Q: What does PBE0@PBE give for stannic oxide in I-42d?
A: The calculated band gap is 4.7 eV.
In experiments on SnO2 (P42/mnm), the band gap is 3.7 eV (n-type).

Q: What does GW (G₀W₀@PBE) give for rock-salt calcium sulphide (-1.2% uniaxial strain along [001])?
A: The calculated band gap is 4.0 eV.
Experiment gives unstrained CaS (Fm-3m) a band gap of 4.41 eV.

Q: What does LDA+U give for LiTiSe2 in P-3m1 (on the lattice of LiTiS2)?
A: The calculated band gap is 0.0 eV.

Q: What does DFT-HSE06 give for copper scandium oxide in R-3m?
A: The calculated band gap is 3.0 eV.
Measurements on CuScO2 (phase not stated) find an optical gap of 3.3 eV.

Q: What does WC give for H-phase Ti2AlN (+2.4% biaxial strain in the (0001) plane)?
A: The calculated band gap is 0.0 eV.
As measured, unstrained Ti2AlN (MAX phase, P63/mmc) has a band gap of 0 eV (a metal, no gap).

Q: What does PBE0 give for cadmium telluride (-3% uniaxial strain along [111])?
A: The calculated band gap is 2.0 eV.
In experiments on unstrained CdTe (zinc blende, F-43m), the band gap is 1.5 eV.

Task: estimate the HSE06@PBE result for silicon dioxide in I41/amd.
Answer: calculated band gap 8.3 eV
In the lab, SiO2 (quartz, P3121) shows a band gap of 9.0 eV (approximate).

Q: What does PBE0 give for delafossite InCuO2 in R-3m?
A: The calculated band gap is 2.5 eV.

Task: estimate the r2SCAN+rVV10 result for boron arsenide in P-6m2.
Answer: calculated band gap 0.7 eV
In the lab, BAs (cubic (zinc blende), F-43m) shows a band gap of 1.82 eV (single crystal, 300 K, UV-visible absorption).

Task: estimate the HSE06@PBE result for Li3As in P63/mmc.
Answer: calculated band gap 1.2 eV

Task: estimate the HSE06@PBE result for half-Heusler yttrium platinum antimonide (at 2 GPa).
Answer: calculated band gap 0.8 eV
Measurements on YPtSb (F-43m) at ambient pressure find a band gap of 0.16 eV (high-temperature resistivity).

Task: estimate the DFT (LDA) result for rock-salt BaO in Fm-3m.
Answer: calculated band gap 1.7 eV
Experiment gives it a band gap of 4.2 eV (single crystal).